Hf₂InSc₂N₅ (space group R3̄m)
functional: MACE-MPA-0 (machine-learned potential)
remark: without LO-TO splitting
highest phonon wavenumber at q = 0 (without LO–TO splitting): 595 cm⁻¹

rock salt CrN
functional: MACE-MPA-0 (machine-learned potential)
remark: not the ground state; without LO-TO splitting
highest phonon wavenumber at q = 0 (without LO–TO splitting): 223 cm⁻¹
expt.: CrN (Fm-3m): highest zone-centre phonon = 403 cm⁻¹ (film, 300 K, far-infrared ellipsometry)

AlH₃ (space group R3̄c), P = 3 GPa
functional: r2SCAN
remark: without LO-TO splitting
highest phonon wavenumber at q = 0 (without LO–TO splitting): 2094 cm⁻¹

wurtzite InAs (space group P63mc), -2% biaxial strain in the (0001) plane
functional: GFN1-xTB (tight binding)
remark: without LO-TO splitting
highest phonon wavenumber at q = 0 (without LO–TO splitting): 241 cm⁻¹
expt.: InAs (P63mc): highest zone-centre phonon = 217.2 cm⁻¹ (nanostructure, 78 K, Raman scattering)

Al₂YLaO₆ (space group R32)
functional: MACE-MPA-0+D3(BJ) (machine-learned potential)
remark: without LO-TO splitting
highest phonon wavenumber at q = 0 (without LO–TO splitting): 755 cm⁻¹

InGa3Sb4 (space group R3m)
functional: MACE-MPA-0 (machine-learned potential)
remark: without LO-TO splitting
highest phonon wavenumber at q = 0 (without LO–TO splitting): 196 cm⁻¹

Zn5HgTe6 (space group P3m1)
functional: PET-OMat-S (machine-learned potential)
remark: without LO-TO splitting
highest phonon wavenumber at q = 0 (without LO–TO splitting): 184 cm⁻¹

A-type Y2O3 (space group P-3m1), +2% biaxial strain in the (11-20) plane
functional: PBEsol
remark: without LO-TO splitting
highest phonon wavenumber at q = 0 (without LO–TO splitting): 500 cm⁻¹
expt.: unstrained Y2O3 (Ia-3): highest zone-centre phonon = 592 cm⁻¹ (powder, Raman)

FeCo3PtNi3 (space group P-4m2)
functional: MACE-MPA-0 (machine-learned potential)
remark: without LO-TO splitting
highest phonon wavenumber at q = 0 (without LO–TO splitting): 240 cm⁻¹

NbAs (space group I41md), on the lattice of NbP
functional: PBE
remark: without LO-TO splitting
highest phonon wavenumber at q = 0 (without LO–TO splitting): 303 cm⁻¹
expt.: NbAs (I41md): highest zone-centre phonon = 268 cm⁻¹ (at room temperature, by Raman spectroscopy, on a single crystal)

PbTlI₃ (space group Pm3̄m)
functional: PET-MAD-S 1.6 (machine-learned potential)
remark: without LO-TO splitting
highest phonon wavenumber at q = 0 (without LO–TO splitting): 93 cm⁻¹

wurtzite InSb
functional: PET-OMAD-S+D3(BJ) (machine-learned potential)
remark: without LO-TO splitting
highest phonon wavenumber at q = 0 (without LO–TO splitting): 182 cm⁻¹
expt.: InSb (zincblende, F-43m): highest zone-centre phonon = 179.6 cm⁻¹ (300 K, polarized micro-Raman)

2D layered Cs₃Sb₂I₉, ε_biax = +2.4% in the (0001) plane
functional: PBE
remark: without LO-TO splitting
highest phonon wavenumber at q = 0 (without LO–TO splitting): 156 cm⁻¹
expt.: unstrained Cs3Sb2I9 (layered polymorph, P-3m1): highest zone-centre phonon = 166.3 cm⁻¹ (powder, 300 K, Raman spectroscopy)

Sb₂S₃ (space group C2/m), ε_biax = -3% in the (001) plane
functional: PBE+D3(BJ)
remark: without LO-TO splitting
highest phonon wavenumber at q = 0 (without LO–TO splitting): 325 cm⁻¹

Ag₂S (space group Cmcm), ε_biax = -0.5% in the (001) plane
functional: MACE-MPA-0 (machine-learned potential)
remark: doubtful: it relaxed to a cell whose proportions differ from the given one's by over 8%; without LO-TO splitting
highest phonon wavenumber at q = 0 (without LO–TO splitting): 318 cm⁻¹

TiNbSr₂O₆ (space group P4/mmm)
functional: SevenNet-l3i5 (machine-learned potential)
remark: without LO-TO splitting
highest phonon wavenumber at q = 0 (without LO–TO splitting): 596 cm⁻¹

ZrSnS4, sheet, +3% uniaxial strain in its plane, at right angles to a shortest lattice vector
functional: PBEsol
remark: without LO-TO splitting
highest phonon wavenumber at q = 0 (without LO–TO splitting): 340 cm⁻¹

lonsdaleite (C), ε_biax = +2% in the (0001) plane
functional: MACE-MPA-0 (machine-learned potential)
remark: without LO-TO splitting
highest phonon wavenumber at q = 0 (without LO–TO splitting): 1205 cm⁻¹
expt.: unstrained C (diamond, Fd-3m): highest zone-centre phonon = 1332 cm⁻¹ (single crystal, T2g, Raman)

Ge₂Si (space group C2/m), P = 2 GPa
functional: LDA
remark: without LO-TO splitting
highest phonon wavenumber at q = 0 (without LO–TO splitting): 485 cm⁻¹

BiSbSeTe₂ (space group R3m), ε_biax = +1.5% in the (0001) plane, all other strains zero
functional: PBE+D3(BJ)
remark: without LO-TO splitting
highest phonon wavenumber at q = 0 (without LO–TO splitting): 165 cm⁻¹

CdSnSTe (space group R3m)
functional: MACE-MPA-0 (machine-learned potential)
remark: without LO-TO splitting
highest phonon wavenumber at q = 0 (without LO–TO splitting): 155 cm⁻¹

tetragonal TiBaO₃ (space group P4mm), ε_biax = +1.5% in the (100) plane
functional: PBEsol
remark: without LO-TO splitting
highest phonon wavenumber at q = 0 (without LO–TO splitting): 544 cm⁻¹
expt.: unstrained TiBaO3 (P4mm): highest zone-centre phonon = 519 cm⁻¹ (polycrystal, Raman)

CuZn2GaS4 (space group I-42m), +1.5% uniaxial strain along [001], other dimensions held
functional: PBEsol
remark: without LO-TO splitting
highest phonon wavenumber at q = 0 (without LO–TO splitting): 343 cm⁻¹

LiTaS₂ (space group P6₃/mmc)
functional: r2SCAN
remark: without LO-TO splitting
highest phonon wavenumber at q = 0 (without LO–TO splitting): 636 cm⁻¹

Cd₄Se₃Te (space group P3m1), +3% [0001] uniaxial strain, lateral dimensions fixed
functional: r2SCAN
remark: without LO-TO splitting
highest phonon wavenumber at q = 0 (without LO–TO splitting): 185 cm⁻¹

TiSiC₂ (space group P3m1), ε_biax = +2% in the (0001) plane, all other strains zero
functional: PBE
remark: without LO-TO splitting
highest phonon wavenumber at q = 0 (without LO–TO splitting): 685 cm⁻¹

WTa (space group Cmmm), +3% [100] uniaxial strain, lateral dimensions fixed
functional: EAM (force field)
remark: without LO-TO splitting
highest phonon wavenumber at q = 0 (without LO–TO splitting): 188 cm⁻¹

ZnCa₂N₂ (space group I4/mmm), ε_biax = +2.4% in the (001) plane
functional: PBEsol
remark: without LO-TO splitting
highest phonon wavenumber at q = 0 (without LO–TO splitting): 690 cm⁻¹

Ge₃ZrHf₂O₉ (space group P4/mmm)
functional: LDA
remark: without LO-TO splitting
highest phonon wavenumber at q = 0 (without LO–TO splitting): 839 cm⁻¹

Al₂NP (space group R3m), ε_biax = -3% in the (0001) plane
functional: LDA
remark: without LO-TO splitting
highest phonon wavenumber at q = 0 (without LO–TO splitting): 654 cm⁻¹

AlB2N2P (space group P3m1)
functional: MACE-MPA-0 (machine-learned potential)
remark: without LO-TO splitting
highest phonon wavenumber at q = 0 (without LO–TO splitting): 929 cm⁻¹

beta-AlNi, ε_biax = +1% in the (001) plane, all other strains zero
functional: MACE-MPA-0 (machine-learned potential)
remark: without LO-TO splitting
highest phonon wavenumber at q = 0 (without LO–TO splitting): 262 cm⁻¹